First-principles data

[r2SCAN+rVV10] CBrN [Pmmn], at 8 GPa: calculated band gap = 4.03 eV
[r²SCAN] Zr4Si2CN [P-3m1]: ΔEf = -1.06 eV atom⁻¹
[GGA-PBEsol] ordered Ba0.5Sr0.5CaZnTe3 [Amm2]: electron band mass = 0.36 m0
[rev-vdW-DF2] beta-SrCN2, at 2 gigapascals: average volume per atom = 16.9 Å³/atom; vs expt.: SrCN2 (R-3m) at ambient pressure: volume = 17.12 Å³/atom (293 K, diffraction)
[Stillinger-Weber (force field)] ordered Cd0.5Zn0.5S [P3m1], ε_biax = +1% in the (0001) plane: average volume per atom = 22.4 Å³/atom
[GGA-PBEsol] Ga2NiSe4 [I-4]: ρ_calc = 5.484 g/cm^3, mean NN distance = 2.346 Å, a-axis length = 5.356 Å, cell length c = 10.85 Å, average distance from the Ni site to its 4 nearest neighbors = 2.311 Å
[LDA] CsHI2 [I4/mcm]: mean electronic dielectric constant ε∞ = 3.279, directionally averaged long-wavelength refractive index = 1.811, signed birefringence (nε − nω) = -0.232
[GGA-PBEsol] Sn4CdO5 [I-4m2], fixed CdZn4O5 cell: mean NN distance = 1.997 Å, average distance from the Sn site to its 4 nearest neighbors = 2.011 Å
[HSE06+D3(BJ)] ordered AlPSe0.5S2.5 [Cm]: average volume per atom = 21.7 Å³/atom
[r²SCAN] Ag2UO4 [I4/mmm]: average volume per atom = 15.4 Å³/atom
[r²SCAN] fluorite-type SrCl2, ε_biax = +1.2% in the (111) plane: a-axis length = 7.017 Å, ρ_calc = 3.049 g/cm^3, mean NN distance = 3.004 Å, shortest Cl–neighbor distance in the first coordination shell = 3.004 Å, longest center-to-vertex distance in the Cl coordination polyhedron = 3.050 Å, perpendicular strain ε⊥ along the (111) normal = -1.413 %; vs expt.: unstrained SrCl2 (C1 (fluorite or antifluorite type), Fm-3m): a = 6.98 Å; unstrained SrCl2 (fluorite, Fm-3m): density = 3.052 g/cm³ (300 K, X-ray)
[GGA-PBEsol] V2MgSe4 [C2/m]: lowest zone-centre optic mode frequency (negative when imaginary) = 110.5 cm⁻¹